[DFT (r2SCAN)] intermetallic Cs2Hg3Sn2 [I213]: average volume per atom = 43 Å^3/atom
[r2SCAN+U] nickel arsenate [R-3m]: average volume per atom = 10 Å^3/atom; vs experimental value: Ni3(AsO4)2 (Cmce): volume 10.51 Å³/atom (diffraction)
[hybrid DFT (HSE06)] FeSc2AlO6 [P-6m2]: average volume per atom = 11 Å^3/atom
[r2SCAN+U] praseodymium europium titanium oxide PrEuTiO4 [P4/nmm]: average volume per atom = 18 Å^3/atom
[DFT (r2SCAN)] barium silver oxide Ba2Ag4O3 [Cmmm]: average volume per atom = 20 Å^3/atom
[DFT (r2SCAN)] Mg2NiSn [F-43m]: average volume per atom = 17 Å^3/atom
[DFT (r2SCAN)] manganese nitride Mn2N3 [Pbca]: average volume per atom = 13 Å^3/atom
[DFT (r2SCAN)] Zr3Nb2Sn2Si [Cmcm]: average volume per atom = 20 Å^3/atom